We ran r2SCAN+D3(BJ) on a sheet of CdI2-type MgI2 (number of layers: 2) and found that its m_e* is 0.40 mₑ.
When a (11-20) slab of In2GaAlN4 (P3m1, No. 156) (6.7 Å thick film) is calculated with PET-OMat-S (machine-learned potential), the surface energy is 1.27 J/m2.
We ran HSE06@PBE on a sheet of SnSSe (P21/m, No. 11) (layer count 1) and found that its calculated band-gap energy is 1.61 eV. Experiment gives SnSSe (alloy, P-3m1) a band gap of 1.59 eV (nanostructure, diffuse reflectance).
When RbKCu2O4 (Amm2) is calculated with MACE-MPA-0+D3(BJ) (machine-learned potential) (remark: doubtful: it relaxed to a cell whose proportions differ from the given one's by over 8%), the cell volume per atom is 18.1 Å³/atom.